Calculated properties

* Al5 In1 N6 (P31m): GW (G₀W₀@PBE) calculated band gap Eg 4.21 eV
* Pb1 Si5 Sn2 (Cmm2), (001) plane strained biaxially by +2%: PET-OMat-S (machine-learned potential) cell volume per atom 26.7 Å3/atom
* Cu1 Li2 Na1 Se4 Ti1 (P-42m), under 1 GPa: HSE06 calculated smallest valence-to-conduction band gap at the same k-point 2.972 eV
* Ni2SeTe, sheet, +2.4% uniaxial strain along a shortest lattice vector: PBEsol (remark: doubtful) vacuum work function 4.91 eV
* C1 Sn3 (P3m1): PBE density of states at the Fermi energy 0.561 states/eV per atom
* Mg2 O3 Zn1 (Immm), (001) plane strained biaxially by +4.5%: PBE0@PBE calculated smallest valence-to-conduction band gap at the same k-point 5.102 eV
* barium iron niobate (P4/mmm): PET-OMat-S (machine-learned potential) (remark: without LO-TO splitting) highest Γ-point phonon frequency 659 cm^-1
* Ge2 Pb1 Si1 (Pmm2), under +4.5% shear between [100] and [001]: LDA mean density of states in a window of roughly ±0.2 eV centred on EF 0.057 states/eV per atom, E(ε) − E(0) 7.731 meV atom⁻¹, stress in shear 2.210 GPa
* As1 Ba2 O6 Ta1 (P4/mmm): r2SCAN cell volume per atom 14.1 Å3/atom
* Al1 Ga1 In2 Sb4 (P-4m2): PET-OMat-S+D3(BJ) (machine-learned potential) (remark: without LO-TO splitting) highest Γ-point phonon frequency 312 cm^-1
* C4 Er1 Hf1 (Pmmm), (010) plane strained biaxially by +1.5%: PET-OMat-S (machine-learned potential) E(ε) − E(0) 6.399 meV atom⁻¹, average in-plane stress (tensile positive) 6.508 GPa
* Ge1 Pt4 Si1 (P-6m2): revPBE mean density of states in a window of roughly ±0.2 eV centred on EF 0.466 states/eV per atom
* Al1 B1 N1 P1 (P3m1), (0001) plane strained biaxially by -1%: PET-OMat-S (machine-learned potential) cell volume per atom 11.4 Å3/atom
* Br1 Cl2 Na3 (P-6m2), (0001) plane strained biaxially by +3%: SevenNet-0 (machine-learned potential) E(ε) − E(0) 6.244 meV atom⁻¹, average in-plane stress (tensile positive) 1.293 GPa
* layered Li₂MnO₃, uniaxially strained by +0.8% along [010]: CHGNet 0.3.0 (machine-learned potential) cell volume per atom 8.7 Å3/atom [lab value: unstrained Li2MnO3 (C2/m): volume 8.32 Å³/atom (diffraction)]
* C4 Nb1 Ta1 V1 Zr1 (R3m): PET-OMat-S (machine-learned potential) polycrystalline shear modulus in the Voigt-Reuss-Hill approximation 170.4 GPa, VRH Young's modulus 420.8 GPa, C11 481.6 GPa, C12 148.7 GPa, C13 166.5 GPa, C33 449.0 GPa
* Ge2 Sn1 Te3 (Cm), (100) plane strained biaxially by -3%: PBE largest Te–ligand distance in the first coordination shell 3.607 Å, strain perpendicular to the (100) plane 1.360 %
* Ga1 In1 O3 (R3c): WC (remark: doubtful: it includes the strain energy of another functional's geometry) ΔHf -1.77 eV/atom
* rutile titanium dioxide: PBEsol polycrystalline shear modulus in the Voigt-Reuss-Hill approximation 110.2 GPa, VRH Young's modulus 284.5 GPa, C11 275.2 GPa, C12 197.7 GPa, C13 160.9 GPa [lab value: shear modulus 111.5 GPa (rutile, polycrystal, 298 K), Young's modulus 283 GPa (rutile, ceramic), C11 273 GPa (rutile, single crystal, 293 K), C12 180.8 GPa (rutile, single crystal), C13 149.6 GPa (rutile, single crystal, 298 K, adiabatic)]
* Cd1 Pb1 Se2 (R3m), under 4 GPa: PBEsol (V − V0)/V0 -8.767 %
* Ni3S2 (R32): TPSS mean density of states in a window of roughly ±0.2 eV centred on EF 0.413 states/eV per atom
* PrB6 (Pm-3m): PBEsol total magnetic moment per atom 0.33 Bohr magnetons per atom
* Ga5 In1 Te6, nanosheet, +1.2% in-plane biaxial strain: r2SCAN electron effective mass 0.30 m0
* Al4 Ga1 P2 Sb3 (R3m), (10-10) plane strained biaxially by -1.5%: PBEsol E(ε) − E(0) 4.670 meV atom⁻¹, average in-plane stress (tensile positive) -1.960 GPa
* HfRu2IrO8 (P2/m): PBE calculated band gap Eg 0.00 eV
* Sc4YAl2N7 (R3m), at 8 GPa: PBE cell parameter a 3.122 Å, unit-cell parameter c 53.24 Å, calculated density 4.665 g/cc, mean nearest-neighbor separation 2.183 Å, shortest Al–neighbor distance in the first coordination shell 2.116 Å, largest Al–ligand distance in the first coordination shell 2.119 Å
* As1 Ni2 P1 (C2/m): MACE-MPA-0 (machine-learned potential) polycrystalline shear modulus in the Voigt-Reuss-Hill approximation 54.76 GPa, VRH Young's modulus 144.3 GPa
* InN (F-43m): GFN1-xTB (tight binding) E − EWZ -9.73 meV atom⁻¹
* Ba1 O6 Pb1 Zr2 (P4/mmm), uniaxially strained by -2% along [100]: PBE calculated smallest valence-to-conduction band gap at the same k-point 3.449 eV
* InAl3O6 (Cm), +1% biaxial strain in the (001) plane, other dimensions held: PBE electron effective mass 0.33 m0
* Pb2GaTaN4 (P4mm): HSE06@PBE calculated band gap Eg 1.12 eV
* Cd1 Ni1 Te2 (R-3m): PET-OMat-S (machine-learned potential) B0 56 GPa